Simulation summary

When tetragonal Al2AgCo [#123] is calculated with DFT-PBEsol, the magnetization M is 0.13 μB/atom.
When orthorhombic Mg3SeTe2 [#44] (-1.5% uniaxial strain along [100]) is calculated with DFT-PBEsol, the E_strained − E_unstrained is 0.825 meV atom⁻¹ and the axial stress under uniaxial loading (tensile positive) is -0.568 GPa.
When orthorhombic FeMg3Si2O8 [#26] (+2% biaxial strain in the (001) plane, other dimensions held) is calculated with DFT-PBEsol, the maximum atom-resolved spin moment is 3.580 μB, the E_strained − E_unstrained is 8.119 meV atom⁻¹ and the average in-plane stress (σxx + σyy)/2 (tensile > 0) is 6.371 GPa.
When tetragonal Zr2CaPbO6 [#123] is calculated with DFT-PBEsol, the ρ is 6.255 g/cm³, the mean nearest-neighbour distance is 2.226 Å, the cell parameter a is 5.823 Å, the cell parameter along the c axis is 4.116 Å and the ⟨d⟩ from the Zr site to its 6 NNs is 2.059 Å.
When monoclinic Ta2ScYO8 [#3] is calculated with DFT-PBEsol, the electron effective mass m* is 2.61 m_0.
When orthorhombic Nb3TaAs2P2 [#25] (+2.4% uniaxial strain along [001]) is calculated with r2SCAN+rVV10, the density of states within about 0.2 eV of the Fermi energy is 0.160 states/eV per atom.
We ran DFT-PBE on rhombohedral GaIn2ScO6 [#146] (+2.4% biaxial strain in the (0001) plane) and found that its mean atomic volume is 12.4 A^3/atom.
We ran rev-vdW-DF2 on tetragonal ScCsBr2Cl [#123] (+2.25% biaxial strain in the (110) plane) and found that its density of states within about 0.2 eV of the Fermi energy is 0.614 states/eV per atom, its E_strained − E_unstrained is 4.861 meV atom⁻¹ and its average in-plane stress (σxx + σyy)/2 (tensile > 0) is 1.252 GPa.
We ran DFT-r2SCAN on a sheet of Bi2S3 and found that its mean nearest-neighbour distance is 2.781 Å, its thickness t measured between outermost atomic centres is 6.607 Å, its cell parameter a is 4.028 Å and its d_avg (S site to first-shell neighbours) is 2.858 Å.
When trigonal Al5InSb6 [#157] (+2.4% biaxial strain in the (10-10) plane) is calculated with DFT-PBE, the mean atomic volume is 32.2 A^3/atom.
When orthorhombic Zr2HfSiO8 [#25] (on the lattice of HfZr2TiO8) is calculated with DFT-PBE, the electron effective mass m* is 0.38 m_0.
Experiment gives AlLaO3 (Pm-3m) a volume of 11.11 Å³/atom (diffraction). When cubic AlLaO3 [#221] is calculated with DFT-PBEsol, the mean atomic volume is 10.8 A^3/atom.
We ran DFT-PBEsol on wurtzite SiGe [#186] and found that its longitudinal sound speed in the polycrystalline material is 6.321 km s⁻¹, its S-wave velocity of the polycrystalline material is 3.787 km s⁻¹ and its Debye temperature ΘD from the average sound velocity is 448.9 K.
We ran DFT-HSE06 on a free-standing 2D crystal of PtZrS4 and found that its computed E_gap is 1.64 eV.
When hexagonal MoP [#194] is calculated with DFT-PBEsol (remark: doubtful), the DOS(EF) is 0.448 states/eV per atom.
We ran DFT-PBE on trigonal MnLi2F6 [#163] (spins ferromagnetic) and found that its cell parameter a is 4.999 Å, its cell parameter along the c axis is 9.016 Å, its ρ is 3.111 g/cm³ and its mean nearest-neighbour distance is 1.890 Å.